When U₂Rh₂Sn (space group P4/mbm, No. 127) ((001) biaxial strain, ε = +4.5%) is calculated with r2SCAN, the density of states N(E) averaged over approximately EF ± 0.2 eV is 1.200 states/eV per atom, the spin polarization near the Fermi level is 48.88 % and the highest spin magnetic moment among all atomic sites is 1.799 μ_B. As measured, unstrained U2Rh2Sn (P4/mbm) has an ordered moment of 0.5 μB (single crystal, for U, single-crystal neutron diffraction).
We ran BEEF-vdW on Cu₃Sn₄ (space group P3̄m1, No. 164) and found that its density of states N(E) averaged over approximately EF ± 0.2 eV is 0.356 states/eV per atom.
When Hf4NiGaN2 (space group P-6m2) (on the lattice of Hf4ZnGaN2) is calculated with WC, the density of states N(E) averaged over approximately EF ± 0.2 eV is 0.590 states/eV per atom.
When cobalt(II) selenide (CoSe) (space group I4/m, No. 87) is calculated with HSE06, the density of states N(E) averaged over approximately EF ± 0.2 eV is 0.766 states/eV per atom.
We ran HISS on Pt₄GeTe₅ (space group R3̄m, No. 166) ((112̄0) biaxial strain, ε = +1.2%) and found that its density of states N(E) averaged over approximately EF ± 0.2 eV is 0.383 states/eV per atom.
When Sn₂Se₃Te (space group P3m1, No. 156) is calculated with LDA, the density of states N(E) averaged over approximately EF ± 0.2 eV is 0.524 states/eV per atom.
When Sn₃SeTe₂ (space group I4/mmm, No. 139) (cell parameters taken from Ge₃SeTe₂) is calculated with PBEsol, the density of states N(E) averaged over approximately EF ± 0.2 eV is 0.146 states/eV per atom.
We ran HSE06+D3(BJ) on HfTe (space group P4/nmm, No. 129) (+3.6% biaxial (001) strain at constant perpendicular cell length) (remark: doubtful: it relaxed to a cell whose proportions differ from the given one's by over 8%) and found that its density of states N(E) averaged over approximately EF ± 0.2 eV is 0.433 states/eV per atom, its average Fermi velocity is 3.014 10⁵ m/s, its energy relative to the unstrained structure is 48.62 meV atom⁻¹ and its average in-plane stress (σxx + σyy)/2 (tensile > 0) is 8.904 GPa.
We ran r2SCAN on Hf₂InP (space group P6₃/mmc, No. 194) (+1.5% biaxial (0001) strain at constant perpendicular cell length) and found that its density of states N(E) averaged over approximately EF ± 0.2 eV is 0.298 states/eV per atom, its energy relative to the unstrained structure is 7.010 meV atom⁻¹ and its average in-plane stress (σxx + σyy)/2 (tensile > 0) is 3.567 GPa.
We ran HSE06 on Sc2Rh4ZnAl (space group P4/mmm) and found that its density of states N(E) averaged over approximately EF ± 0.2 eV is 0.251 states/eV per atom.
We ran PBEsol+SOC on NbRuFeIn (space group F4̄3m, No. 216) ((001) biaxial strain, ε = +1.5%) and found that its density of states N(E) averaged over approximately EF ± 0.2 eV is 0.290 states/eV per atom and its average Fermi velocity is 1.939 10⁵ m/s.
We ran LDA on Ir₂HgGa (space group Fm3̄m, No. 225) and found that its density of states N(E) averaged over approximately EF ± 0.2 eV is 0.347 states/eV per atom, its average Fermi velocity is 6.719 10⁵ m/s, its polycrystalline shear modulus in the Voigt-Reuss-Hill approximation is 15.82 GPa, its E_Hill is 46.44 GPa, its elastic stiffness c11 is 287.4 GPa and its elastic stiffness c12 is 214.6 GPa.